Within PBE0, ScSbO4 [I-4] is found to have a theoretical widest gap near the Fermi level of 6.248 eV and a theoretical gap between filled and empty levels of 6.248 eV.

a (010)-oriented distrontium copper trioxide surface [Immm] (t_film = 4.0 Å) was studied in PBEsol, where its theoretical band gap equals 0.00 eV. As measured, bulk Sr2CuO3 (Immm) has an optical gap of 1.5 eV (roughly, the absorption edge, at an unstated temperature).

Within PBE+D3(BJ), CuSn4 [Ccce] is found to have a density of states within about 0.2 eV of the Fermi level of 0.466 states/eV per atom.

Within SevenNet-l3i5 (machine-learned potential), hafnium zirconate [Pmmn] is found to have a volume of 11.5 Å³/atom.

Within PBE+D3(BJ), a two-dimensional (2D) nanosheet of Sn2SSe3 [Cm] (2-layer stack) (remark: doubtful) is found to have a mean electron effective mass of 0.35 m_e.

Within PET-OMat-S (machine-learned potential), a neutral Te vacancy (next to 3 Sb) in GeSb2Se2Te2 [R3m] (28-atom cell, from the pure elements) (remark: doubtful: it includes the strain energy of another functional's geometry) is found to have a formation energy of 1.40 eV.

Within WC, a neutral Si-site vacancy (V_Si) in Hf3Si3N8 [R3] (28-atom supercell) is found to have a theoretical widest gap near the Fermi level of 2.193 eV and a theoretical gap between filled and empty levels of 0.000 eV.

A neutral Ta antisite on the Al site (Ta_Al) in aluminum orthotantalate [C2/m] (36-atom supercell) was studied in r²SCAN, where its theoretical widest gap near the Fermi level equals 3.283 eV and its theoretical gap between filled and empty levels equals 1.066 eV.

Within PBE, a (0001)-oriented film of silicon(IV) oxide (~7 Å thick) is found to have a lattice constant a of 5.029 Å, a lattice constant b of 8.711 Å, a mean distance to the nearest neighbour of 1.590 Å and a height between the outermost atoms of 6.637 Å.

Within r²SCAN, FeSe [P4/nmm] (remark: doubtful) is found to have a theoretical band gap of 0.00 eV.

K8Ta4Sb4O23N [P4mm] was studied in vdW-DF-cx, where its largest spin moment on one atom equals 0.450 μB.

A neutral Si vacancy (site 2 of 2) in GeSi3O8 [P2/m] (48-atom cell, from the pure elements) was studied in LDA (remark: doubtful: it includes the strain energy of another functional's geometry), where its formation energy equals 14.42 eV.

a (11-20)-oriented Ga2AlAs3 surface [P3m1] (t_film = 10.1 Å) was studied in PBEsol, where its mean distance to the nearest neighbour equals 2.448 Å, its distance between the film's outermost nuclei equals 8.526 Å and its shortest distance between two atoms equals 2.424 Å.

Within MACE-MPA-0 (machine-learned potential), a (11-20)-oriented TaPbS2 surface [P63/mmc] (t_film = 6.6 Å) is found to have a surface energy of 0.98 J/m2.

Within revPBE+D3(BJ), the (010) surface of Sr2CN2Cl2 [C2/m] (4.2 Å film) is found to have a theoretical band gap of 3.32 eV.

Within PBEsol, a (111)-oriented film of RuGe2 (~14 Å thick) is found to have a work function of 4.68 eV.